First-principles data

When cubic Ir$_7$Hg [Fm$\bar{3}$m] (under biaxial strain of -1% in the (111) plane) is calculated with PET-MAD-S 1.6 (machine-learned potential), the E$_{strained}$ − E$_{unstrained}$ is 5.328 meV/atom and the average in-plane stress (tensile positive) is -5.894 GPa.
We ran HSE06 on orthorhombic In$_3$GaAs$_2$Sb$_2$ [Pmm2] (+3% (001) biaxial strain, out-of-plane dimension fixed) and found that its theoretical energy gap is 0.0 eV.
When Ti3B2O [C2/c] is calculated with r2SCAN+D3(BJ)-ATM, the ΔH$_f$ is -1.4 eV/atom.
When rhombohedral MgPbSSe [R3m] is calculated with PET-OMat-S (machine-learned potential), the softest optical mode frequency at q = 0 (negative if unstable) is 67.12 cm-1.
We ran mBEEF on Ba2PtF6 [I4/mmm] (remark: doubtful: a missing or small moment may come from starting with too little spin, or none) and found that its theoretical energy gap is 0.0 eV.
We ran r²SCAN on hexagonal SrHOBr [P6$_3$mc] and found that its volume is 20 Å^3/atom.
When TiVS2 [P312] is calculated with MACE-MPA-0 (machine-learned potential), the incompressibility is 154 GPa.
When orthorhombic C$_4$H$_6$N$_2$S$_2$Pb [Pmmn] is calculated with r2SCAN+rVV10+SOC, the volume is 14 Å^3/atom.
We ran MACE-MPA-0 (machine-learned potential) on cubic Y$_6$Al$_2$O [Fm$\bar{3}$m] and found that its polycrystalline longitudinal sound velocity is 4.883 km/s, its transverse wave speed c$_T$ in a polycrystalline solid is 2.785 km/s and its θ$_D$^el is 316.2 K.
We ran PBEsol on orthorhombic Mn$_3$Fe$_2$Ni$_2$ [Imm2] (pressurized to 5 GPa) (remark: doubtful) and found that its volume is 10 Å^3/atom.
When CaS2C2O6F6 [R-3] is calculated with G0W0+BSE, the E$_b$ (lowest direct exciton) is 2.949 eV, the lowest dipole-allowed exciton energy is 8.183 eV and the real part of the complex refractive index at 589 nm with excitonic effects is 1.465.
We ran PBEsol on orthorhombic YGa [Cmcm] and found that its incompressibility is 73 GPa.
When monoclinic La$_4$BiSbSe$_2$ [P2/m] is calculated with HISS, the density of states within about 0.2 eV of the Fermi energy is 0.368 states/eV per atom.
We ran HSE06+D3(BJ) on monoclinic C$_5$H$_{10}$N$_2$O$_5$ [C2/c] (remark: doubtful) and found that its hole effective mass (harmonic mean over directions) is 8.833 m₀.
We ran r²SCAN on rhombohedral CuCPS [R3m] and found that its average electron effective mass is 0.71 m₀.
We ran vdW-DF3-opt1 on rhombohedral La$_2$Rh$_3$Cd [R$\bar{3}$m] and found that its ΔH$_f$ is -0.6 eV/atom.
When hexagonal ScTaCo$_4$Ga$_2$ [P$\bar{6}$m2] is calculated with PBEsol, the ΔH$_f$ is -0.3 eV/atom.
We ran PET-OMat-S (machine-learned potential) on AgAuNiBi [P3m1] and found that its volume is 20 Å^3/atom.
When rhombohedral Ti$_2$VCr$_2$N$_5$ [R3m] is calculated with PBEsol, the ΔH$_f$ is -1.2 eV/atom.
When trigonal MoAl$_5$ [P321] is calculated with AM05 (remark: doubtful: it includes the strain energy of another functional's geometry), the ΔH$_f$ is -0.2 eV/atom.
When chalcopyrite AgAlS2 [I-42d] (at 1 GPa) is calculated with r²SCAN, the theoretical E$_g$ (direct) is 2.564 eV. Experiment gives AgAlS2 (chalcopyrite, I-42d) at ambient pressure a band gap of 3.13 eV.
When orthorhombic Zn$_6$GaAl [Amm2] is calculated with PBEsol, the theoretical energy gap is 0.0 eV.
When cubic Au$_3$Sn [Fm$\bar{3}$m] is calculated with HSEsol, the volume is 19 Å^3/atom.
We ran SevenNet-0 (machine-learned potential) on orthorhombic Rb$_2$AgCl [Cmcm] and found that its ΔH$_f$ is -1.0 eV/atom.
When cubic Mn$_4$FeRu$_3$Ni$_4$Ga$_4$ [P$\bar{4}$3m] (+0.75% axial strain in the [111] direction) is calculated with HSE06, the density of states within about 0.4 eV of the Fermi energy is 0.329 states/eV per atom, the spin polarization around the Fermi energy is 11.87 % and the maximum spin magnetic moment on a single atom is 3.966 μ_B.
When tetragonal CrPt$_2$In [P4/mmm] (under biaxial strain of +2.4% in the (001) plane) is calculated with WC, the theoretical energy gap is 0.0 eV.
When Y$_2$Mo$_2$O$_7$ pyrochlore is calculated with r²SCAN, the volume is 12 Å^3/atom. Experiment gives Y2Mo2O7 (Fd-3m) a volume of 12.17 Å³/atom (diffraction).
When monoclinic In$_2$Al$_4$N$_3$P$_3$ [Cm] is calculated with r²SCAN, the P-site bond length averaged over the 4 nearest neighbours is 2.381 angstrom.
When monoclinic Pt$_2$Zr$_2$MoWS$_{12}$ [C2] is calculated with rev-vdW-DF2, the maximum spin magnetic moment on a single atom is 1.399 μ_B.
We ran PBEsol+DMFT on orthorhombic HfIrPd [Cmcm] and found that its long-time d-shell moment in the paramagnet (maximum over sites) is 0.008 μ_B, its largest equal-time local magnetic moment of any d shell is 0.772 μ_B and its QP mass enhancement is 1.013.
When Ti2V3Rh [R-3m] is calculated with r²SCAN, the calculated density is 6.583 g/cc, the nearest-neighbor distance averaged over all atoms is 2.637 angstrom, the unit cell dimension a is 4.980 angstrom, the unit-cell edge length c is 12.39 angstrom and the Ti-site bond length averaged over the 16 nearest neighbours is 2.967 angstrom.
When orthorhombic HfTiMo$_2$Si$_4$ [Pmm2] is calculated with r²SCAN, the first-shell Hf bond distance (max.) is 3.183 angstrom.